| crystal | space group | case | functional | remark | result | lab value |
|---|---|---|---|---|---|---|
| Fe3Pd4Ni2 | C2/m | - | PBEsol | - | formation energy per atom -0.03 eV atom⁻¹ | - |
| Mg3 Pd2 Ru1 Sn3 | #189 | germanium incorporated on the tin sublattice (Ge(Sn)), 1 in 9 | r2SCAN+rVV10 | doubtful: it includes the strain energy of another functional's geometry | substitution energy E_sub 0.08 eV | - |
| scheelite-type CaMoO4 | I41/a | Si substituting for O, 1 in 16 | v2-sregTM | doubtful: the moment doesn't fit the electron count, so bands are partly filled on this k-mesh | net spin magnetization integrated over the cell 0.989 μ_B; highest spin moment of any atom 0.684 μ_B | - |
| eta-Mn₃N₂ | #139 | platinum incorporated on the manganese sublattice (Pt(Mn)) (5-fold site), 1 in 24 | r²SCAN | - | lattice parameter a 2.978 Å; c lattice constant 12.08 Å; average distance from the dopant site to its 5 nearest neighbors 2.448 Å; ΔV/V (per-atom volumes) 1.658 % | - |
| orthorhombic CaTiO₃ | #62 | arsenic incorporated on the oxygen sublattice (As(O)) (5-fold site), 1 in 24 | DD-RSH-CAM | doubtful | calculated width of the largest electronic gap close to E_F 1.841 eV | undoped CaTiO3 (Pnma): band gap 3.51 eV (powder, 295 K, UV-vis) |
| johachidolite CaAlB₃O₇ | - | neutral aluminum-on-boron antisite defect (Al(B)) (site 2 of 2), 48-atom cell | HSE06 | - | calculated width of the largest electronic gap close to E_F 7.048 eV; calculated E_LUMO − E_HOMO 7.048 eV | - |
| In3As2Sb | Pmm2 | - | rev-vdW-DF2 | - | calculated E_LUMO − E_HOMO 0.000 eV | - |
| S2 Sc3 Se1 | #71 | - | r²SCAN | - | DOS near E_F (about ±0.2 eV) 0.535 states/eV per atom | - |
| WSeTe | - | Ga substituting for W in a sheet, 25% Ga | r2SCAN+SOC | - | DOS near E_F (about ±0.4 eV) 0.354 states/eV per atom | - |
| As2 Se3 | #12 | - | r2SCAN+D3(BJ) | - | lattice parameter a 13.67 Å; unit-cell edge length b 3.727 Å; c lattice constant 9.494 Å | a = 13.37, b = 3.73, c = 9.31 Å (powder, diffraction, on the paper's own axes) |
| Al2 Ru1 Ti1 | #216 | neutral titanium-on-ruthenium antisite defect (Ti(Ru)), 32-atom cell, from the pure elements | SevenNet-l3i5 (machine-learned potential) | - | formation enthalpy 0.73 eV | - |
| Au1 Sb1 Sr1 Te3 | #11 | (010) slab, 4.4 Å film | PBEsol | - | surface energy per unit area 0.35 J m⁻² | - |
| Cu2 Ge3 O8 | #12 | (100) slab, 4.8 Å film | r2SCAN+D3(BJ) | not the ground state | highest spin moment of any atom 0.653 μ_B | - |
| TiTa4NbC6 | Pmm2 | - | optB86b-vdW | - | DOS near E_F (about ±0.4 eV) 0.328 states/eV per atom | - |
| HfCo2Al | Fm-3m | - | r²SCAN | - | DOS near E_F (about ±0.4 eV) 0.360 states/eV per atom; spin polarization near the Fermi level 72.12 %; highest spin moment of any atom 0.769 μ_B | - |
| Ga1 La1 Pd4 | #65 | - | PBEsol | - | compression modulus 141 GPa | - |
| In2TeMoO8 | Cmmm | (010) surface, 6.9 Å film | r²SCAN | - | calculated lowest direct band-gap energy E_dir 1.140 eV | - |
| WIr | P4/mmm | (110) surface, 5.8 Å film | PBEsol | - | DOS near E_F (about ±0.2 eV) 0.992 states/eV per atom | - |
| Mo1 Ta1 | #129 | (100) slab, 9.6 Å film | r2SCAN+SOC | doubtful | DOS near E_F (about ±0.2 eV) 0.888 states/eV per atom | - |
| Y4CuIn | P21/m | (010) surface, 3.5 Å film | PET-OMat-S (machine-learned potential) | - | surface energy per unit area 0.99 J m⁻² | - |
| B1 LaS | - | neutral missing sulfur atom (V(S)), 32-atom cell | r²SCAN | - | average displacement of first-nearest-neighbor atoms away from the defect site 0.036 Å; maximum displacement of a host atom from its unrelaxed position 0.036 Å | - |
| Cl5 Cs2 Tl3 | #12 | - | MACE-MPA-0 (machine-learned potential) | - | compression modulus 14 GPa | - |
| Al54 Ir17 Ta1 | #160 | - | r2SCAN+SOC | - | DOS near E_F (about ±0.4 eV) 0.176 states/eV per atom | - |
| La3 Sc1 Zn4 | #123 | (110) slab, 9.8 Å film | r²SCAN | - | mean distance to the closest neighbouring atom 2.994 Å; distance between the top and bottom atomic planes of the slab 8.063 Å; shortest interatomic distance d_min 2.736 Å | - |